VNb2Mn3 intermetallic (P4/mmm) by HSE06 hybrid DFT => volume 13.3 Å³ per atom
beryllium tin lead antimonide (Be2SnPbSb4) (I-4) by HSE06 hybrid DFT => energy of formation 0.01 eV per atom
LaYMn2Ru2P4 (C222) by rev-vdW-DF2 (remark: doubtful: it includes the strain energy of another functional's geometry) => energy of formation -0.97 eV per atom
NbIrCo2 intermetallic (P4/mmm), +1.6% biaxial (110) strain at constant perpendicular cell length by r2SCAN meta-GGA => density of states within about 0.2 eV of the Fermi level 0.655 states/eV per atom, mean Fermi velocity 3.509 10⁵ m/s, Drude plasma energy (mean over directions) 4.535 eV, resistivity times mean free path, ρλ (mean over directions) 11.17 10⁻¹⁶ Ω m², energy relative to the unstrained cell 13.11 meV/atom, mean in-plane stress, positive in tension 9.818 GPa
bismuth gallium oxide (BiGaO3) (Cm), pressurized to 12 GPa by r2SCAN+D3(BJ)-ATM (remark: doubtful: the cell may not be fully relaxed) => lowest optical phonon at the zone centre (negative if imaginary) 29.12 cm⁻¹, mean electronic relative permittivity 5.548
barium silicide (BaSi) (Cmcm) by optB88-vdW => density of states within about 0.2 eV of the Fermi level 0.325 states/eV per atom
francium potassium chloride (FrK3Cl4) (Cmmm) by DFT (PBEsol) => bulk modulus 17 GPa
PdAg intermetallic (C2/m) by PET-MAD-S 1.6 (machine-learned potential) => lowest optical phonon at the zone centre (negative if imaginary) 80.05 cm⁻¹
ZnTiN2 (I-42d) by WC => volume 11.9 Å³ per atom
La2AsS (P4/mmm) by HISS => elastic constant C13 25.85 GPa, elastic constant C33 193.6 GPa, elastic constant C44 34.13 GPa, Poisson's ratio (Hill average) 0.248, longitudinal speed of sound in a polycrystal 4.997 km/s, transverse speed of sound in a polycrystal 2.893 km/s
L12 TiPd3 (Pm-3m), +1.5% biaxial strain in the (111) plane, other dimensions held by HISS (remark: without LO-TO splitting) => top optical phonon 214 cm⁻¹
A15 Mo3Al (Pm-3n) by WC => volume 15.1 Å³ per atom
chalcopyrite CdGeAs2 (I-42d), sheared by +2.4% between the [001] and [110] axes by PET-OMAD-S (machine-learned potential) (remark: without LO-TO splitting) => top optical phonon 259 cm⁻¹ [expt.: CdGeAs2 (I-42d): highest zone-centre phonon = 274 cm⁻¹ (at room temperature, by Raman scattering, on a slice of an ingot)]
Sc4InN2S (P-6m2), on the lattice of Sc4InC2S by r2SCAN meta-GGA => mean distance to the nearest neighbour 2.467 Å, mean distance from the N site to its 6 nearest neighbours 2.302 Å
SrHfIrAl intermetallic (F-43m) by PET-MAD-S 1.6 (machine-learned potential) => bulk modulus 117 GPa
Y3NiIn2Al3 (P-62m) by r2SCAN meta-GGA => density of states within about 0.2 eV of the Fermi level 0.302 states/eV per atom
BaIBr (Pnma) by HSE06 hybrid DFT => volume 37.9 Å³ per atom
ordered AlP0.5As0.25Sb0.25 (I-4) by DFT (PBEsol) (remark: doubtful) => mean electron mass 0.25 electron masses
TiIrPdCu intermetallic (F-43m) by rMS-RPBEl => calculated band gap 0.00 eV
calcium cadmium germanide (CaCdGe) (P4/nmm) by PET-MAD-S 1.6 (machine-learned potential) => lowest optical phonon at the zone centre (negative if imaginary) 78.23 cm⁻¹
WCr2 (Fd-3m) by HSE06 hybrid DFT => density of states within about 0.2 eV of the Fermi level 0.743 states/eV per atom
rhombohedral BiFeO3 (R3c), +2% (10-10) biaxial strain by DFT (PBEsol) => lowest optical phonon at the zone centre (negative if imaginary) 82.16 cm⁻¹
Mg3ZnS2Te2 (R3m) by r2SCAN meta-GGA => calculated smallest direct gap 2.048 eV
calcium palladium arsenide (CaPd2As4) (I4/mmm) by HSE06 hybrid DFT => volume 22.5 Å³ per atom
Fe6TlGe (P4/mmm) by HSE06 hybrid DFT => volume 14.1 Å³ per atom
BaZn intermetallic (Pm-3m) by HISS => density of states within about 0.2 eV of the Fermi level 0.698 states/eV per atom, mean Fermi velocity 6.410 10⁵ m/s
lithium ruthenium chloride (LiRuCl6) (P-1) by DFT-LDA (remark: doubtful: it includes the strain energy of another functional's geometry) => energy of formation -0.95 eV per atom
ordered MgVI0.5Br3.5 (Cm) by vdW-DF-cx (remark: not the ground state) => net moment 0.50 μB per atom
wurtzite BP (P63mc), +1% (10-10) biaxial strain by r2SCAN meta-GGA => energy relative to the unstrained cell 3.186 meV/atom, mean in-plane stress, positive in tension 4.492 GPa
ordered InBr2I0.5Cl0.5 (Cm) by HSE06+D3 => calculated band gap 3.48 eV
β-PbO2, -2.4% (100) biaxial strain by QSGW (remark: doubtful: the step to a band edge, which was taken from another method's bands, may not hold here) => calculated band gap 0.94 eV [expt.: unstrained PbO2 (β, P42/mnm): optical gap = 1.7 eV]
MgYSiGe2 (P3m1) by DFT-LDA => volume 20.5 Å³ per atom